Calculated properties

the (010) TiZrN₂ surface (space group C2/m, No. 12) (14.0 Å thin film) was studied in SevenNet-l3i5 (machine-learned potential), where its surface energy σ equals 2.16 J/m2.

the (001) MoCaO₄ surface (space group I4₁/a, No. 88) (11.1 Å thin film) was studied in PBE (remark: doubtful: it includes the strain energy of another functional's geometry), where its surface energy σ equals 0.32 J/m2.

Within PET-OMAD-S (machine-learned potential), a neutral Al-on-Ga antisite in In2GaAlO6 (space group R3) (40-atom cell, from the pure elements) is found to have an E_form of -2.66 eV.

Within PET-OMat-S (machine-learned potential), the (100) Pt₂GeSi surface (space group Pmn2₁, No. 31) (3.6 Å thin film) is found to have a surface energy σ of 0.83 J/m2.

Within PBEsol, the (100) surface of BaCdPF (space group P4/nmm) (6.6 Å film) (remark: doubtful: it includes the strain energy of another functional's geometry) is found to have a surface energy σ of 0.73 J/m2.

Zr3WCoRuSi3 (space group Pm) was studied in PBE, where its formation enthalpy equals -0.79 eV/atom.

Within PET-OMat-S (machine-learned potential), the (110) SnTiS₄ surface (space group Imma, No. 74) (5.1 Å thin film) is found to have a surface energy σ of 0.25 J/m2.

The neutral indium vacancy (VIn) in chalcopyrite InAgSe₂ (vs. pure elements, 32 atoms/cell) was studied in PET-OMat-S (machine-learned potential), where its E_form equals 3.41 eV.

the (001) Ta₂ZrC₃ surface (space group Immm, No. 71) (9.6 Å thin film) was studied in vdW-DF-cx (remark: doubtful: it includes the strain energy of another functional's geometry), where its surface energy σ equals 4.22 J/m2.

Within LDA, the (112̄0) Ga₂PAs surface (space group R3m, No. 160) (9.7 Å thin film) is found to have a surface energy σ of 0.88 J/m2.

When NaS (P-62m) is measured, the formation enthalpy is -94.9 kcal/mol for Na2S2 (298 K). Within PBE+D3(BJ), alpha-NaS (remark: doubtful: it includes the strain energy of another functional's geometry) is found to have a formation enthalpy of -0.97 eV/atom.

Within PBEsol, nitrogen substituting for oxygen (NO) in a sheet of CdH₂O₂ (substitution level 1/14) is found to have a largest local magnetic moment (spin contribution) of 0.207 μ_B.

Within PBEsol, HfTiSrBaO₆ (space group I4̄, No. 82) (remark: doubtful) is found to have a harmonic mean of the directional hole effective masses of 1.376 m₀.

Within rev-vdW-DF2, a sheet of 3R-MoSe2 (space group R3m) (2 layers) (remark: doubtful) is found to have an electron affinity (EA) of 4.14 eV.

Within MACE-MPA-0 (machine-learned potential), the neutral tin vacancy (VSn) in Li₄Au₂SiSn (space group R3m, No. 160) (vs. pure elements, 32 atoms/cell) is found to have an E_form of 1.13 eV.

Within PBE+D3(BJ), a 2D form of ReMoS₄ (space group Cm, No. 8) (3L) is found to have a mean nearest-neighbour distance of 2.387 angstrom, a thickness between the outermost atoms of 15.34 angstrom and a mean interlayer distance of 6.023 angstrom.

NiCoWFe (space group Cmme, No. 67) was studied in EAM (force field) (remark: doubtful: it relaxed to a cell whose proportions differ from the given one's by over 8%), where its bulk elastic modulus equals 186 GPa.

Ag₂F (space group P3̄m1, No. 164) was studied in r2SCAN, where its D(E) averaged from about 0.2 eV below to about 0.2 eV above E_F equals 0.106 states/eV per atom.

PtRh₅B₆ (space group R32, No. 155) was studied in PBEsol, where its D(E) averaged from about 0.4 eV below to about 0.4 eV above E_F equals 0.231 states/eV per atom.

the (010) Ni₂GeSi surface (space group Pmc2₁, No. 26) (5.7 Å thin film) was studied in LDA, where its electron work function equals 4.48 eV.

When bulk TiO2 (anatase, I41/amd) is measured, the band gap is 3.2 eV (bulk value). the (010) TiO₂ surface (space group Pnma, No. 62) (9.4 Å thin film) was studied in HSE06, where its computed energy gap equals 4.42 eV.

Within LDA, the (112̄0) Zn₃S₂Se surface (space group R3m, No. 160) (5.8 Å thin film) is found to have a VBM depth below vacuum of 6.14 eV.

Scandium substituting for titanium (ScTi) in Ti₂CGe MAX phase (substitution level 1/16) was studied in r2SCAN (remark: doubtful: it includes the strain energy of another functional's geometry), where its substitution energy E_sub equals 0.30 eV.

Within LDA, a 2D form of TiSSe (space group P6₃mc, No. 186) (1-layer-thick film) (remark: doubtful) is found to have a VBM depth below vacuum of 6.43 eV.

Within PET-OMat-S (machine-learned potential), bromine substituting for selenium (BrSe) in defect chalcopyrite Ga₂HgSe₄ (substitution level 1/20) is found to have a substitution energy E_sub of -0.12 eV.

As measured, MgO (Fm-3m) has an ionisation energy of 6.7 eV (MIES). Within PBE, the (112̄0) h-MgO surface (space group P6₃/mmc, No. 194) (10.5 Å thin film) is found to have a VBM depth below vacuum of 5.25 eV.

Bi₂MnS₄ (space group R3̄m, No. 166) was studied in LDA, where its electron effective mass equals 0.22 m₀.

Lanthanum substituting for barium (LaBa) in SrBaSi₄ (space group P2/m, No. 10) (substitution level 1/4) was studied in PET-OMAD-S (machine-learned potential), where its substitution energy E_sub equals -0.34 eV.

A thin (110)-oriented layer of BaTe (thickness ≈ 10 Å) was studied in r2SCAN+rVV10, where its electron affinity (EA) equals 2.38 eV.

The (100) surface of Al3P2As (space group I-4m2) (3.9 Å film) was studied in PBE, where its mean nearest-neighbour distance equals 2.329 angstrom, its slab thickness between the outermost nuclei equals 2.742 angstrom and its minimum nearest-neighbour distance equals 2.302 angstrom.

As measured, undoped PbFe0.5Nb0.5O3 (perovskite, Cm) has a band gap of 2.67 eV (ceramic). Within HSE03, nitrogen substituting for oxygen (NO) (next to 2 Nb) in NbFePb₂O₆ (space group Pmm2, No. 25) (with 8.33% nitrogen) (remark: not the ground state; doubtful: the moment doesn't fit the electron count, so bands are partly filled on this k-mesh) is found to have a computed largest gap near E_F of 0.676 eV, a computed highest occupied to lowest unoccupied eigenvalue gap of 0.000 eV, a total magnetic moment per cell of 9.25 μ_B and a largest local magnetic moment (spin contribution) of 4.053 μ_B.

the (010) ZrHfO₄ surface (space group Pc, No. 7) (5.2 Å thin film) was studied in PBE, where its computed energy gap equals 3.95 eV.